Computed values

* Cs2SrCdCl6 (Fm-3m), neutral Sr interstitial, 30-atom cell: DD-r2SCANH (remark: doubtful: the moment doesn't fit the electron count, so bands are partly filled on this k-mesh) calculated largest gap near E_F 5.471 eV, calculated energy separation between the highest filled and lowest empty states 0.000 eV, M_tot per cell 1 Bohr magnetons, maximum atom-resolved spin moment 0.210 Bohr magnetons
* CdRb2SbH (P21/m): DFT-HSE06 calculated largest gap near E_F 2.041 eV, calculated energy separation between the highest filled and lowest empty states 2.041 eV
* MnSc2S4 (I41/amd), indium substitutional on scandium (InSc), site fraction 1/8: DFT-PBEsol (remark: not the ground state) calculated largest gap near E_F 0.472 eV, calculated energy separation between the highest filled and lowest empty states 0.472 eV
* SnGeSi2O8 (P2/m): DD-r2SCANH calculated largest gap near E_F 6.070 eV, calculated energy separation between the highest filled and lowest empty states 6.070 eV
* K2TaNbO6 (Cm): DFT-HSE06 calculated largest gap near E_F 3.545 eV, calculated energy separation between the highest filled and lowest empty states 3.545 eV [expt.: KTa0.5Nb0.5O3 (alloy): band gap 3.6 eV]
* Al3Ga5As4Sb4 (Cm): DFT-HSE06 calculated largest gap near E_F 0.779 eV, calculated energy separation between the highest filled and lowest empty states 0.779 eV
* ZrSe2Br2 (C2/m): HISS calculated largest gap near E_F 2.357 eV, calculated energy separation between the highest filled and lowest empty states 2.357 eV
* α-cristobalite SiO2, lead substitutional on silicon (PbSi), site fraction 1/8: DFT-HSE06 (remark: doubtful) calculated largest gap near E_F 4.392 eV [expt.: undoped SiO2 (amorphous, fused silica): band gap 9.0 eV (298 K)]
* Sr3Li4Ge2N6 (C2/m): SCAN0 calculated largest gap near E_F 4.442 eV, calculated energy separation between the highest filled and lowest empty states 4.442 eV
* defect chalcopyrite Ga2ZnSe4, bismuth substitutional on zinc (BiZn), site fraction 1/5: BEEF-vdW calculated largest gap near E_F 1.509 eV, calculated energy separation between the highest filled and lowest empty states 0.000 eV [expt.: undoped Ga2ZnSe4 (defect chalcopyrite, I-4): band gap 2.2 eV (298 K, approximate)]
* TlNaK2I4 (P2/m): DFT-HSE06 calculated largest gap near E_F 4.146 eV, calculated energy separation between the highest filled and lowest empty states 4.146 eV
* thenardite-type Cd2SiO4: B1WC calculated largest gap near E_F 2.975 eV, calculated energy separation between the highest filled and lowest empty states 2.975 eV
* Ge5Si7 (P-4m2), Sn substituting for Si (site 1 of 4), 1 in 28: evGW@r2SCAN calculated largest gap near E_F 0.821 eV, calculated energy separation between the highest filled and lowest empty states 0.821 eV
* ordered CdSe0.6Te0.4 (Cm): DFT-HSE06 calculated largest gap near E_F 0.991 eV, calculated energy separation between the highest filled and lowest empty states 0.991 eV [expt.: CdSe0.6Te0.4 (hexagonal, P63mc): band gap 1.55 eV (film, optical absorption)]
* ordered CdS0.4Se0.6 (Cm), magnesium substitutional on cadmium (MgCd) (site 4 of 5), site fraction 1/15: AM05 calculated largest gap near E_F 0.674 eV, calculated energy separation between the highest filled and lowest empty states 0.674 eV
* HgCd6Te7 (R3m), neutral tellurium vacancy (VTe) (site 3 of 7), supercell of 42 atoms: DFT-PBEsol calculated largest gap near E_F 0.396 eV, calculated energy separation between the highest filled and lowest empty states 0.396 eV
* tetradymite-type Sb2SeTe2, germanium substitutional on tellurium (GeTe), site fraction 1/14: TASK calculated largest gap near E_F 0.321 eV [expt.: undoped Sb2SeTe2 (R-3m): band gap 0.34 eV (296 K, optical transmission)]
* SnSb2Te4 (R-3m), P substituting for Sb, 1 in 8: HISS calculated largest gap near E_F 0.559 eV, calculated energy separation between the highest filled and lowest empty states 0.559 eV
* CoSc7Br12 (R-3), selenium substitutional on bromine (SeBr) (site 1 of 2), Se doping level: 8.33%: DFT-r2SCAN calculated largest gap near E_F 0.955 eV, calculated energy separation between the highest filled and lowest empty states 0.231 eV
* ScSb3Se3Te3 (Cm), neutral selenium self-interstitial (Se_{i}), supercell of 30 atoms: HSE06+D3 calculated largest gap near E_F 0.573 eV, calculated energy separation between the highest filled and lowest empty states 0.573 eV
* ordered SiS0.5Se1.5 (Cm), antimony substitutional on selenium (SbSe) (site 3 of 3), site fraction 1/18: r2SCAN+rVV10 calculated largest gap near E_F 1.094 eV, calculated energy separation between the highest filled and lowest empty states 1.094 eV
* InNaGe2O6 pyroxene, neutral fluorine interstitial (F_{i}), supercell of 40 atoms: DFT-HSE06 calculated largest gap near E_F 2.983 eV, calculated energy separation between the highest filled and lowest empty states 2.983 eV, M_tot per cell 1 Bohr magnetons, maximum atom-resolved spin moment 0.775 Bohr magnetons
* orthorhombic MgSiN2 (Pna21), Sr substituting for Mg, 1 in 8: DFT-HSE06 calculated largest gap near E_F 4.995 eV, calculated energy separation between the highest filled and lowest empty states 4.995 eV [expt.: undoped MgSiN2 (wurtzite-type superstructure, orthorhombic, Pna21): band gap 5.6 eV (powder, X-ray absorption and emission spectroscopy)]
* monoclinic WNiO4, gold substitutional on nickel (AuNi), site fraction 1/4: DFT-HSE06 (remark: not the ground state; doubtful) calculated largest gap near E_F 1.254 eV [expt.: undoped WNiO4 (wolframite, P2/c): band gap 2.97 eV]
* La2MgO4 (Cmce): DSH calculated largest gap near E_F 5.796 eV, calculated energy separation between the highest filled and lowest empty states 5.796 eV
* BiMg2PO6 (Cmcm), selenium substitutional on oxygen (SeO) (4-fold site), site fraction 1/24: TPSSh calculated largest gap near E_F 3.567 eV, calculated energy separation between the highest filled and lowest empty states 3.567 eV
* Ac2PH2Br (P-3m1): DFT-HSE06 calculated largest gap near E_F 2.282 eV, calculated energy separation between the highest filled and lowest empty states 2.282 eV
* AlAgSSe (I212121), germanium substitutional on aluminum (GeAl), site fraction 1/8: DFT-HSE06 calculated largest gap near E_F 1.479 eV, calculated energy separation between the highest filled and lowest empty states 0.000 eV
* MnFr3O4 (Imm2), chlorine substitutional on oxygen (ClO) (6-fold site), site fraction 1/16: DFT-HSE06 calculated largest gap near E_F 3.175 eV, calculated energy separation between the highest filled and lowest empty states 3.175 eV, M_tot per cell 9 Bohr magnetons, maximum atom-resolved spin moment 2.405 Bohr magnetons
* GaIn3P3As (Amm2): DFT-HSE06 calculated largest gap near E_F 1.211 eV, calculated energy separation between the highest filled and lowest empty states 1.211 eV
* PbSr4O5 (I4), tin substitutional on lead (SnPb), site fraction 1/4: vdW-DF-C09 calculated largest gap near E_F 2.425 eV, calculated energy separation between the highest filled and lowest empty states 2.425 eV
* AlPSe3 (C2/m), tin substitutional on phosphorus (SnP), site fraction 1/6: DFT (LDA) calculated largest gap near E_F 0.239 eV, calculated energy separation between the highest filled and lowest empty states 0.000 eV